Calculated properties

formula, space group, case, observed, functional, remark, result
Ge2ZrSnO6, R3m, +2% biaxial strain in the (10-10) plane, -, LAK, -, mean atomic volume 14.6 Å^3/atom
nickel monosilicide, #194, wurtzite starting geometry, NiSi (Pnma): formation enthalpy = -0.447 eV/atom (298 K), BLYP, -, formation energy 0.02 eV atom⁻¹
La₂Ni₈AlGa, #187, -, -, LDA, -, mean atomic volume 14.0 Å^3/atom
AuCu₅Sn₆, #164, -1.5% [0001] uniaxial strain, -, PBEsol, -, mean density of states in a window of roughly ±0.4 eV centred on EF 0.322 states/eV per atom; energy relative to the unstrained structure 2.117 meV atom⁻¹; uniaxial stress (tension positive) -2.273 GPa
ordered Si₀.₅Ge₀.₅, #194, -, -, r²SCAN, -, average vF 12.10 10⁵ m/s; structural energy difference relative to the P21 form 456.9 meV atom⁻¹
ScBSF₄, #216, -, -, SevenNet-0 (machine-learned potential), without LO-TO splitting, highest-frequency Γ mode without LO–TO splitting 1016 cm-1
CHfSiO₆, #1, +3% (100) biaxial strain, -, GW (G0W0@PBE), -, computed Eg 7.19 eV
magnesium silicon nitride, #160, -1.5% (0001) biaxial strain, -, PET-OMat-S+D3(BJ) (machine-learned potential), -, minimum optical phonon frequency ω_min at the Γ point (imaginary modes negative) 186.0 cm-1
LiAg2Cd, Fm-3m, -, -, PBEsol, -, bulk modulus B0 75 GPa
MnSeTe, #14, +2.4% [001] uniaxial strain, -, PBEsol, -, mean density of states in a window of roughly ±0.4 eV centred on EF 0.659 states/eV per atom; spin polarisation near the Fermi level 9.47 %; max. atomic spin moment ms 3.283 μB; uniaxial stress (tension positive) 3.512 GPa
Fe₅Co₄Pt, #123, -, -, EAM (force field), doubtful: it relaxed to a cell whose proportions differ from the given one's by over 8%, mean atomic volume 11.5 Å^3/atom
V₃RuCo₂Si₃, #44, +1.2% (001) biaxial strain, -, PBEsol, -, mean density of states in a window of roughly ±0.2 eV centred on EF 0.542 states/eV per atom; energy relative to the unstrained structure 3.405 meV atom⁻¹; average of the two in-plane principal stresses (tension taken as positive) 3.342 GPa
AlBP₂, #156, -, -, PBEsol, -, computed Eg 0.31 eV
ordered In₀.₅Al₀.₅N, #166, -, -, PBEsol, -, minimum optical phonon frequency ω_min at the Γ point (imaginary modes negative) 184.9 cm-1; mean clamped-ion dielectric constant 7.346; static refractive index n(0) averaged over directions 2.710; birefringence Δn (ne − no) 0.129
CoFe, #187, -, CoFe (Pm-3m): bulk modulus = 188 GPa (300 K), PBEsol, -, bulk modulus B0 307 GPa
InLuO₃, #155, -, -, r²SCAN, -, computed smallest direct gap 2.859 eV
Hf₄CAs₄, #139, -, -, PET-OMat-S (machine-learned potential), -, mean atomic volume 25.9 Å^3/atom
HoGd₂Cu₄Ga₄, #12, -, -, PBE+U, -, formation energy -0.43 eV atom⁻¹
B2 LaMg, Pm-3m, -, volume = 31.05 Å³/atom (diffraction), PBEsol, -, mean atomic volume 29.8 Å^3/atom
CsLiZnF₄, #123, under 4 GPa, -, r²SCAN, -, mean atomic volume 14.8 Å^3/atom
Ni₄MgPb, #187, under 10 GPa, -, EAM (force field), -, mean atomic volume 15.2 Å^3/atom
CaCu5-type YNi₅, -, +3% (0001) biaxial strain, -, PBEsol, -, total magnetic moment per atom 0.20 μB/atom
selenium, #152, -2.4% (0001) biaxial strain, -, SevenNet-l3i5+D3(BJ) (machine-learned potential), -, energy relative to the unstrained structure 3.570 meV atom⁻¹; average of the two in-plane principal stresses (tension taken as positive) -0.970 GPa
germania, #9, -1.5% (001) biaxial strain, -, LDA, doubtful, directionally averaged hole effective mass (harmonic mean) 4.155 m₀